hexagonal Bi2W3O12 in P63, hexagonal was studied in r2SCAN+U+rVV10, where its calculated direct band gap equals 3.69 eV.
Within DFT-HSE06, monoclinic NaBeSi3P5 in C2/c, monoclinic is found to have a calculated direct band gap of 1.45 eV.
Within DFT-HSE06, monoclinic Na3BiO4 in P2/c, monoclinic is found to have a calculated direct band gap of 2.85 eV, a calculated band gap in the presence of spin-orbit coupling of 2.74 eV, a ρ_calc of 5.45 g/cc and an E_compound − E_competing phases of -62 meV atom⁻¹. Measurements on it find a band gap of 2.61 eV (monoclinic, powder).
Within HSE06+D3, orthorhombic LuAlTe3 in Pnma, orthorhombic is found to have a calculated direct band gap of 1.71 eV, a calculated band gap in the presence of spin-orbit coupling of 1.42 eV, a ρ_calc of 6.08 g/cc and an E_compound − E_competing phases of -2 meV atom⁻¹.
Within DFT-HSE06, orthorhombic GeSeS in Pmmn, orthorhombic is found to have a calculated direct band gap of 1.39 eV and a calculated band gap in the presence of spin-orbit coupling of 1.03 eV.
Within DFT-HSE06, monoclinic Li2LuYTe4 in P2/m, monoclinic is found to have a calculated direct band gap of 1.08 eV and a calculated band gap in the presence of spin-orbit coupling of 0.76 eV.
Within DFT-HSE06, InTe in R3m is found to have a calculated direct band gap of 1.02 eV and a calculated band gap in the presence of spin-orbit coupling of 0.91 eV. As measured, InTe (I4/mcm) has a band gap of 0.22 eV (polycrystal, optical absorption). As measured, InTe (tetragonal TlSe-type, I4/mcm) has a band gap of 0.4 eV (77 K, scanning tunnelling spectroscopy).
Within DFT-HSE06, triclinic LaLu(BO3)2 in P-1, triclinic is found to have a calculated direct band gap of 7.07 eV.
monoclinic Li2CdGeO4 in Pc, monoclinic was studied in DFT-HSE06, where its calculated direct band gap equals 4.19 eV.
Within DFT-HSE06, Li3Ga3N4 in R3m is found to have a calculated direct band gap of 2.92 eV and a ρ_calc of 4.74 g/cc.
tetragonal CsLaTe4 in P4/nbm, tetragonal was studied in DFT-HSE06, where its calculated direct band gap equals 1.77 eV and its calculated band gap in the presence of spin-orbit coupling equals 0.96 eV.
Within DFT-HSE06, hexagonal GdInO3 is found to have a calculated direct band gap of 3.67 eV.
Within DFT-r2SCAN, Sr2GaTaO6 in I4/m is found to have a calculated direct band gap of 4.61 eV.
orthorhombic K2ZnS2 in Ibam, orthorhombic was studied in DFT-HSE06, where its calculated direct band gap equals 3.73 eV, its ρ_calc equals 2.59 g/cc and its E_compound − E_competing phases equals -47 meV atom⁻¹. Experiment gives K2ZnS2 (Ibam) an optical gap of 3.9 eV (powder, diffuse reflectance).
tetragonal FeGaBSe4 in I-4, tetragonal was studied in DFT-HSE06, where its calculated direct band gap equals 2.48 eV and its calculated band gap in the presence of spin-orbit coupling equals 2.33 eV.
tetragonal BeZnGe2As4 in I-4, tetragonal was studied in DFT-HSE06, where its calculated direct band gap equals 1.59 eV and its calculated band gap in the presence of spin-orbit coupling equals 1.19 eV.
Within DFT-HSE06, TaNiGa in F-43m is found to have a calculated direct band gap of 0.46 eV and a calculated band gap in the presence of spin-orbit coupling of 0.28 eV.
Hf2ZrSe6 in P-31m was studied in DFT-HSE06, where its calculated direct band gap equals 1.98 eV and its calculated band gap in the presence of spin-orbit coupling equals 0.94 eV.
BaZn(BO3)F in P-6 was studied in DFT-HSE06, where its calculated direct band gap equals 6.10 eV and its calculated band gap in the presence of spin-orbit coupling equals 5.46 eV. Experimentally, BaZn(BO3)F (P-6) has an optical gap of 5.56 eV (UV cut-off).
orthorhombic Cs2NaGdHF5 in Amm2, orthorhombic was studied in DFT-HSE06, where its calculated direct band gap equals 5.05 eV.
Within DFT-HSE06, monoclinic Sc2Si2S7 in P21/c, monoclinic is found to have a calculated direct band gap of 2.21 eV.
cubic Mg3ZnTe4 in P-43m, cubic was studied in DFT-HSE06, where its calculated direct band gap equals 2.82 eV and its calculated band gap in the presence of spin-orbit coupling equals 2.52 eV.
Within DFT-HSE06, MgSO4 in I-4 is found to have a calculated direct band gap of 7.48 eV.
LaAlO3 in Imma was studied in DFT-HSE06, where its calculated direct band gap equals 5.20 eV and its calculated band gap in the presence of spin-orbit coupling equals 5.13 eV. In the lab, LaAlO3 (R-3c) shows a band gap of 5.6 eV (single crystal, optical measurement).
Within DFT-HSE06, NaSrPdAlS4 in I-4 is found to have a calculated direct band gap of 2.15 eV and a ρ_calc of 3.61 g/cc.
Within DFT-HSE06, tetragonal Cd2TeSe in I-42d, tetragonal is found to have a calculated direct band gap of 1.41 eV, a calculated band gap in the presence of spin-orbit coupling of 1.20 eV, a ρ_calc of 5.60 g/cc and an E_compound − E_competing phases of 9 meV atom⁻¹.
Within DFT-HSE06, tetragonal Tl2MoO6 in I41/acd, tetragonal is found to have a calculated direct band gap of 1.45 eV.
SrBe(PO4)(OH) in P21/c was studied in DFT-HSE06, where its calculated direct band gap equals 7.66 eV and its ρ_calc equals 3.36 g/cc.
Within DFT-HSE06, trigonal In2ThN2 in P3m1, trigonal is found to have a calculated direct band gap of 0.57 eV and a calculated band gap in the presence of spin-orbit coupling of 0.36 eV.
tetragonal Ba3CoO5 in I4/mcm, tetragonal was studied in r2SCAN+U, where its calculated direct band gap equals 0.98 eV.
MnO2 in Pnma was studied in DFT-HSE06, where its calculated direct band gap equals 2.43 eV. Measurements on MnO2 (P42/mnm) find a band gap of 0.26 eV (powder).
SrMg2N2 in Pnma was studied in DFT-HSE06, where its calculated direct band gap equals 3.15 eV, its ρ_calc equals 3.91 g/cc and its E_compound − E_competing phases equals 47 meV atom⁻¹.